First-principles data

With DFT-r2SCAN, we obtain for Co₄InAlO₇ (P6₃/mmc) a total magnetic moment per atom of 0.00 μ_B/atom. With DFT-PBEsol, we obtain for B1 YTe (remark: doubtful: it includes the strain energy of another functional's geometry) a ΔE relative to P-6m2 of -15.59 meV/atom. With BLYP, we obtain for Ta₅W₃ (Im-3m) a computed bandgap energy of 0.00 eV. Calculations on ordered Ge₀.₅Sn₀.₅O₂ (Pmn2₁) with GLLB-SC yield a hole effective mass (harmonic mean over directions) of 1.773 m0. When LiNbO3 (R3c) is measured, the volume is 10.62 Å³/atom (diffraction). With revPBE, we obtain for ferroelectric LiNbO₃ (R3c) a volume of 11.2 Å³ per atom. Calculations on SnSb (P6/mmm) (at 6 GPa) with DFT-PBEsol (remark: without LO-TO splitting) yield a top zone-centre optical mode of 167 cm⁻¹. Calculations on Hf₂WMo₃N₆ (P3m1) (+1.6% uniaxial strain along [0001], other dimensions held) with DFT-r2SCAN yield an electronic density of states near the Fermi level (within about 0.4 eV) of 0.392 states/eV per atom, an energy relative to the unstrained structure of 5.821 meV/atom and a uniaxial stress σ (positive in tension) of 11.20 GPa. With GFN1-xTB (tight binding), we obtain for ordered WS₀.₇₅Se₁.₂₅ (P3m1) a CBM effective mass of 0.75 m0. With DFT-PBE, we obtain for Ga2NAs (P3m1) (+1.5% shear strain between [11-20] and [1-100]) an average nearest-neighbour interatomic distance of 2.137 Å, a shortest Ga–neighbor distance in the first coordination shell of 1.964 Å and a longest center-to-vertex distance in the Ga coordination polyhedron of 2.447 Å. With CHGNet 0.3.0 (machine-learned potential), we obtain for InGa₂AlP₄ (Pm) (+1% biaxial strain in the (010) plane) a volume of 22.0 Å³ per atom. When GaP (P63mc) is measured, the band gap is 2.19 eV (nanostructure, film, 10 K, photoluminescence excitation). Calculations on wurtzite GaP (P63mc) with DFT-PBE yield a computed bandgap energy of 1.27 eV. With HSE06+D3(BJ)-ATM, we obtain for NaMgBO₃ (C2/c) a computed minimum direct band gap of 5.663 eV. Calculations on AuAg₂Sn (Pmm2) (-1.6% biaxial strain in the (010) plane) with DFT-PBEsol yield a computed bandgap energy of 0.00 eV. Calculations on ThCu2Sn2 (P4/nmm) (+2% biaxial strain in the (001) plane, other dimensions held) with DFT-r2SCAN yield a computed bandgap energy of 0.00 eV. With DFT-r2SCAN, we obtain for Ca₂LaRuO₆ (R-3) a maximum local spin moment of 2.110 μB. With DFT-PBE, we obtain for BeZnSe2 (P3m1) (+4.5% shear strain between [0001] and [11-20]) a low-frequency dielectric constant of 9.1. Calculations on ordered Rb₀.₅Li₀.₅Au (P4/mmm) (at 2 GPa) with DFT-PBEsol yield a lattice parameter a of 3.240 Å, a lattice parameter c of 7.802 Å, a density ρ of 9.863 g/cm3 and an average nearest-neighbour interatomic distance of 2.832 Å. With DFT-PBE, we obtain for MoSiC₂ (P-4m2) (+1% biaxial strain in the (001) plane) a strain component in the direction normal to (001) of -0.908 %. Calculations on Cd₇Si (P4/mmm) (-0.5% uniaxial strain along [001]) with DFT-PBEsol (remark: doubtful: the k-mesh, or the interpolation on it, may be too coarse) yield a lattice parameter a of 4.331 Å, a lattice parameter c of 8.715 Å, an average nearest-neighbour interatomic distance of 3.052 Å, a shortest Si–neighbor distance in the first coordination shell of 3.049 Å and a longest center-to-vertex distance in the Si coordination polyhedron of 3.063 Å. With DFT-PBE, we obtain for ordered InP₀.₅Sb₀.₅ (P3m1) an electronic density of states near the Fermi level (within about 0.2 eV) of 0.053 states/eV per atom, a shear modulus (VRH average) of 21.79 GPa, an isotropic Young's modulus in the Voigt–Reuss–Hill (VRH) scheme of 56.26 GPa, a C11 of 74.66 GPa, a C12 of 33.33 GPa and a C13 of 23.72 GPa. With GLLB-SC, we obtain for ordered Sn₀.₇₅Si₀.₂₅O₂ (Cmmm) (+3% uniaxial strain along [001]) a hole effective mass (harmonic mean over directions) of 1.953 m0. With DFT-r2SCAN, we obtain for alpha-Ti (P63/mmc) an electronic density of states near the Fermi level (within about 0.2 eV) of 0.899 states/eV per atom and an average band velocity magnitude at EF of 3.166 10⁵ m/s. Calculations on Al₂PN (P-4m2) with DFT-PBE yield a volume of 15.1 Å³ per atom. With DFT-PBEsol, we obtain for ordered Hf₀.₅Zr₀.₅O₂ (P2₁/m) a lattice parameter a of 5.153 Å, a lattice parameter b of 3.570 Å, a lattice parameter c of 7.137 Å, a density ρ of 8.439 g/cm3, an average nearest-neighbour interatomic distance of 2.064 Å and a cell angle beta (conventional cell) of 90.00 deg.